{"formula": "cubic Rb2AgAsCl6", "sg": "Fm-3m", "xc": "r2SCAN+rVV10", "theoretical band gap [eV]": 1.36}
{"formula": "trigonal Na2TiWO6", "sg": "P31c", "xc": "HSE06", "theoretical band gap [eV]": 5.09}
{"formula": "rhombohedral CsBa3SnBi", "sg": "R3m", "xc": "HSE06", "theoretical band gap [eV]": 0.72}
{"formula": "orthorhombic KVO3", "sg": "Pbcm", "observed": "band gap = 3.1 eV (powder, 295 K, diffuse reflectance)", "xc": "r²SCAN", "theoretical band gap [eV]": 3.43}
{"formula": "Sc2(CN2)3", "sg": "C2/m", "xc": "HSE06", "theoretical band gap [eV]": 4.03}
{"formula": "monoclinic Ca5Hg3O4Br8", "sg": "Pm", "xc": "r2SCAN+rVV10", "theoretical band gap [eV]": 3.00}
{"formula": "CaZnSn", "sg": "F-43m", "xc": "HSE06", "theoretical band gap [eV]": 0.90}
{"formula": "hexagonal CsIrS2", "sg": "P63/mmc", "xc": "r²SCAN", "theoretical band gap [eV]": 1.49}